{"formula": "orthorhombic Ga5AlN6", "sg": "Cmmm, #65", "case": "+2% biaxial strain in the (001) plane", "xc": "PBEsol", "remark": "doubtful", "static k value": 84.0}
{"formula": "6H-ZnS", "sg": "P63mc", "xc": "r2SCAN", "static k value": 8.5, "experiment": "ZnS (F-43m): static permittivity 8.32 (experimental value quoted from earlier work)"}